Computed values

We ran HISS on orthorhombic Mn7S3Te4 in Imm2, no. 44 (remark: not the ground state) and found that its largest atomic spin magnetic moment is 4.708 μ_B.
When tetragonal AgMn2InTe4 in I-42m, no. 121 is calculated with PBEsol, the largest atomic spin magnetic moment is 4.093 μ_B.
We ran r2SCAN+rVV10 on CaMnBr5Cl in P1 and found that its largest atomic spin magnetic moment is 3.179 μ_B.
When trigonal CsNaMoCl6 in P312, no. 149 (-1.2% biaxial strain in the (0001) plane) is calculated with r²SCAN, the largest atomic spin magnetic moment is 1.519 μ_B, the E_strain is 0.623 meV atom⁻¹ and the mean biaxial stress (tension positive) is -0.248 GPa.
We ran LC-ωPBE on Cu2MnSiSe4 in I-42m (on the lattice of Cu2CdSiSe4) and found that its largest atomic spin magnetic moment is 4.573 μ_B.
We ran r2SCAN+SOC on rhombohedral KGdTe2 in R-3m, no. 166 and found that its largest atomic spin magnetic moment is 6.782 μ_B and its maximum absolute site-resolved orbital moment m_orb is 0.010 μ_B.
We ran HSE06 on orthorhombic SrMn2NAs in Cmcm, no. 63 (on the lattice of CaMn2NAs) (remark: doubtful: it relaxed to a cell whose proportions differ from the given one's by over 8%) and found that its largest atomic spin magnetic moment is 3.745 μ_B.
We ran PBEsol on Sc2CrAuC in P4/mmm (at 4 GPa) (remark: doubtful: differences from other cells or methods may come from unequal k-meshes, smearings or other settings) and found that its largest atomic spin magnetic moment is 1.342 μ_B.
We ran TM on cubic Ni4SnSiO8 in F-43m, no. 216 (at 8 GPa) and found that its largest atomic spin magnetic moment is 1.617 μ_B.
When rhombohedral KLa2FeO6 in R-3, no. 148 is calculated with r2SCANh, the largest atomic spin magnetic moment is 2.687 μ_B.
When rhombohedral FrOsF6 in R-3m, no. 166 is calculated with r²SCAN, the largest atomic spin magnetic moment is 1.675 μ_B.
We ran r²SCAN on rhombohedral BaCoF6 in R-3m, no. 166 and found that its largest atomic spin magnetic moment is 3.474 μ_B.
When MnTiF6 in Fm-3m (+2% uniaxial strain along [111], other dimensions held) is calculated with PBEsol+U, the largest atomic spin magnetic moment is 4.275 μ_B, the E_strain is 1.673 meV atom⁻¹ and the σ (uniaxial, tension positive) is 1.779 GPa.
When monoclinic Na2AuCoO4 in Cm, no. 8 (+1.5% biaxial strain in the (100) plane) is calculated with HSE12s, the largest atomic spin magnetic moment is 1.848 μ_B, the E_strain is 1.984 meV atom⁻¹ and the mean biaxial stress (tension positive) is 1.460 GPa.
We ran AM05+U+SOC on tetragonal MnHg3Se4 in P-42m, no. 111 and found that its largest atomic spin magnetic moment is 4.505 μ_B and its maximum absolute site-resolved orbital moment m_orb is 0.006 μ_B.
When VGa2F4 in I4/mmm is calculated with LDA, the largest atomic spin magnetic moment is 1.838 μ_B.
We ran PBEsol on GeCu2O4 in Fddd (+2% biaxial strain in the (110) plane) (remark: doubtful: it relaxed to a cell whose proportions differ from the given one's by over 8%) and found that its largest atomic spin magnetic moment is 0.552 μ_B, its E_strain is 3.894 meV atom⁻¹ and its mean biaxial stress (tension positive) is 2.812 GPa. Measurements on unstrained GeCu2O4 (I41/amd) find an ordered moment of 0.89 μB (for Cu, 2 K, neutron powder diffraction).
We ran AK13 on tetragonal Sr2MnSnO6 in I4/m, no. 87 (-1.2% biaxial strain in the (001) plane) and found that its largest atomic spin magnetic moment is 2.889 μ_B.
We ran TASK on VInBiF6 in P3 and found that its largest atomic spin magnetic moment is 2.782 μ_B.
When monoclinic Sr2MnZnO2Se2 in Cm, no. 8 (on the lattice of Sr2MnZnO2S2) is calculated with LDA+U, the largest atomic spin magnetic moment is 4.405 μ_B.
We ran r²SCAN on monoclinic Mn3HgTe4 in Pm, no. 6 (remark: not the ground state) and found that its largest atomic spin magnetic moment is 4.623 μ_B.
When monoclinic Cu4Fe2SiGeS8 in Pm, no. 6 is calculated with r2SCAN+rVV10, the largest atomic spin magnetic moment is 3.302 μ_B.
We ran r2SCAN0 on rhombohedral LiFeZr2O6 in R3, no. 146 and found that its largest atomic spin magnetic moment is 4.308 μ_B.
When Gd2Si2O7 in C2/m (at 10 GPa) is calculated with r²SCAN, the largest atomic spin magnetic moment is 6.904 μ_B.
When orthorhombic SmYO2Br2 in Imma, no. 74 is calculated with r2SCAN+D3(BJ), the largest atomic spin magnetic moment is 4.863 μ_B.
When MoTlOCl4 in C2 (-1.5% biaxial strain in the (100) plane) is calculated with rVV10, the largest atomic spin magnetic moment is 0.458 μ_B, the E_strain is 1.662 meV atom⁻¹ and the mean biaxial stress (tension positive) is -0.772 GPa.
We ran HSE12 on monoclinic Ba2V3O9 in P21, no. 4 (-0.5% biaxial strain in the (001) plane) and found that its largest atomic spin magnetic moment is 0.788 μ_B, its E_strain is 0.290 meV atom⁻¹ and its mean biaxial stress (tension positive) is -0.603 GPa.
When Ni2Cl5F3 in Cm is calculated with PBEsol (remark: not the ground state), the largest atomic spin magnetic moment is 1.317 μ_B.
When orthorhombic MgVO3 in Cmcm, no. 63 (+1.6% biaxial strain in the (100) plane) is calculated with revTPSS, the largest atomic spin magnetic moment is 0.980 μ_B.
When tetragonal MnFe2Ni in I4/mmm, no. 139 is calculated with HSE12s, the largest atomic spin magnetic moment is 4.118 μ_B.
We ran MS2 on trigonal LiRuF6 in P312, no. 149 (+2.4% biaxial strain in the (0001) plane) and found that its largest atomic spin magnetic moment is 2.124 μ_B.
When cubic Ba2CrSbO6 in Fm-3m, no. 225 (+1.5% biaxial strain in the (111) plane) is calculated with N12, the largest atomic spin magnetic moment is 2.685 μ_B, the E_strain is 5.634 meV atom⁻¹ and the mean biaxial stress (tension positive) is 4.933 GPa.